DFT results

| compound | space group | case | theory | volume [Å³/atom] | experimental value |
|---|---|---|---|---|---|
| Ba2TiSnO6 | Fm-3m | - | N12 | 13.2 | - |
| LiZrRuP | #216 | - | SevenNet-0+D3(BJ) (machine-learned potential) | 14.3 | - |
| HfTiNb8 | #65 | biaxial ε_∥ = +1.5%, (010) plane | HSE06 | 18.4 | - |
| HfZrTiS6 | #156 | uniaxial strain ∥ [11-20]: +1.5% | PET-OMat-S+D3(BJ) (machine-learned potential) | 20.7 | - |
| InAl2NAs2 | #44 | biaxial ε_∥ = -0.75%, (100) plane | HSE06 | 19.4 | - |
| Mg2Mn2S3Te | #6 | - | r2SCAN | 21.7 | - |
| TaRhPdAg | #47 | - | PBEsol | 15.3 | - |
| Ta2PtAl3 | #166 | - | r2SCAN+SOC | 15.4 | - |
| monoclinic tungsten trioxide | #14 | - | PET-MAD-S 1.6 (machine-learned potential) | 13.5 | volume 13.22 Å³/atom (diffraction) |
| ZrCoNiSi2 | #119 | uniaxial strain ∥ [001]: +1% | PET-OMat-S (machine-learned potential) | 13.7 | - |
| Rb2Zn2PAs | #187 | - | WC | 26.6 | - |
| V2Pd8NiRu | #12 | - | PET-OMat-S (machine-learned potential) | 14.4 | - |
| ScZnAlO4 | #160 | uniaxial strain ∥ [0001]: -1.2% | PET-OMat-S (machine-learned potential) | 11.1 | - |
| CsMgAgSe2 | #67 | - | r2SCAN | 30.5 | - |
| BaTiAs2O8 | #147 | - | PBEsol | 14.3 | - |
| NaLiTiF6 | P312 | - | r2SCAN | 11.4 | - |
| SrBi2O4 | C2/m | - | r2SCAN+D3(BJ)-ATM | 18.1 | - |
| ScAgSeTe | #166 | - | r2SCAN | 24.9 | - |
| MgHgSe2 | #115 | biaxial ε_∥ = +3.6%, (001) plane | HSE06 | 28.3 | - |
| NiAs-type PtSn | #194 | - | LAK | 21.1 | volume 19.81 Å³/atom (diffraction) |
| PdNiCuAl | #119 | - | TPSS | 12.6 | - |
| CsKCd2SPo2 | #8 | biaxial ε_∥ = +1.2%, (001) plane | r2SCAN+rVV10 | 36.6 | - |
| NaSrSCl | #160 | - | LDA | 24.3 | - |
| Ca5MgSSe5 | #8 | - | LDA | 23.5 | - |
| Mg8Cu2AlZn | #89 | uniaxial strain ∥ [001]: -1% | r2SCAN | 18.8 | - |
| Ba3S2Se | #164 | - | r2SCAN | 34.3 | - |
| orthorhombic silicon disulfide | - | uniaxial strain ∥ [100]: +1.5% | r2SCAN+D3(BJ) | 24.3 | unstrained SiS2 (Ibam): volume 24.96 Å³/atom (diffraction) |
| rock-salt YAs | Fm-3m | - | MS-PBEl | 24.9 | volume 24.21 Å³/atom (diffraction) |
| ZnAlBO4 | #82 | at 4 GPa | PET-MAD-S 1.6 (machine-learned potential) | 9.8 | - |
| KSc2BiO6 | R3 | at 8 GPa | SevenNet-0 (machine-learned potential) | 13.1 | - |
| In4AlPN4 | #44 | - | MS-PBEl | 16.5 | - |
| K2SrSnTe4 | I-42m | - | r2SCAN | 37.2 | - |